- GeNdRh2Si (space group P4/mmm): r2SCAN mass per unit volume 8.55 g/cm^3, energy relative to the most stable decomposition products -2 meV per atom, Fermi-level density of states 0.45 per eV per atom
- CuAl2-type BCr2, pH: 0: a Pourbaix diagram (r2SCAN, with tabulated energies of ions and oxides) Pourbaix decomposition energy at pH 0 and 0.3 V 3.35 eV/atom, fraction of atoms, not counting oxygen and hydrogen, that pass into solution or the gas phase at pH 0 and a potential of 0.3 V 100 %, volume of O-bearing solid corrosion products normalized to the volume of material consumed (pH 0, 0.3 V) 0.0